Simulation summary

At the derived from HSE06, and from the study of a defect (r2SCAN, against HSE06's band edges, with one trapped carrier's self-interaction removed), and from the study of a defect (r2SCAN, against HSE06's band edges) level, interstitial H in wolframite-type MgWO4 [P2/c] shows a H⁺ formation energy at the hydrogen donor level of 1.25 eV.

At the r2SCAN+rVV10 level, the platinum telluride PtTe [#166] shows an atomic volume of 23 Å³/atom. Experimentally, it has a volume of 22.65 Å³/atom (diffraction).

At the r2SCAN meta-GGA level, Na3ScF6 [P21/c] shows a magnetization M of 0.0 μ_B/atom.

According to r2SCAN meta-GGA, the (2 1 0) surface of zinc vanadium oxide Zn₃V₂O₈ [#212] has a surface energy of 0.8 J/m2.

At the r2SCAN+rVV10 level, RbY₂ZrO₂N₂ [#166] shows a magnetization M of 0.0 μ_B/atom.

According to r2SCAN meta-GGA, the (010) surface of Sm4Re3Al5 [Amm2] has a surface energy of 1.5 J/m2.

According to HSE06 hybrid DFT, Ti8Ge15RuO48 [P1] has a calculated band gap Eg of 2.5 eV.

At the HSE06 hybrid DFT level, Mg₉In₁₄GeS₃₂ [#1] shows a calculated band-gap energy (incl. SOC) of 1.11 eV.

At the r2SCAN+U+V level, NbTe₂I₂ [#2] (element: Nb) shows an average linear-response Hubbard U (r2SCAN) of 3.39 eV and an average metal–ligand intersite Hubbard V from linear response (r2SCAN) of 0.20 eV.

At the r2SCAN+rVV10 level, RbTaNb2O8 [P1] shows a calculated density of 6.45 g/cc, a signed distance to the hull of all other phases (positive above) of 2 meV per atom and a cohesive energy per atom of 6.73 eV per atom.

According to r2SCAN meta-GGA, the (1 0 1) surface of calcium palladium zinc silicide CaPdZnSi₂ [#119] has a surface energy of 1.2 J/m2.

At the r2SCAN meta-GGA level, the magnesium aluminum tin nitride MgAl₃SnN₅ [#20] shows a magnetization M of 0.0 μ_B/atom.

At the r2SCAN+rVV10 level, the (40-41) surface of Ge28Sb3 [R3m] shows a surface energy of 1.1 J/m2.

At the a learned potential, on a structure that the potential relaxed and DFT didn't level, Ca₂Sc₂Hf₄C₆Bi [#10] shows an equilibrium volume V0 from ML force field relaxation only (no DFT relaxation) of 16.54 Å³/atom, an E_f (MLIP energy and geometry, not DFT-relaxed) of -0.724 eV per atom and an energy relative to competing phases from a machine-learning potential, on a geometry optimized with the potential but not with DFT of 202 meV per atom.

According to r2SCAN+rVV10, the magnesium mercury cadmium sulfide MgHg₂CdS₄ [#121] has a Wulff shape elongation of 1, a Wulff shape flatness of 1.48, a percentage of total facet area from the dominant form in the equilibrium morphology of 38 %, an average surface energy of the equilibrium crystal shape of 0.47 J/m2, a 5 nm particle formation energy of -0.602 eV per atom and an equilibrium morphology sphericity of 0.88.

At the r2SCAN meta-GGA level, Co₃Cu₆Ag₂Au₂Al₆ [#139] shows an atomic volume of 13 Å³/atom.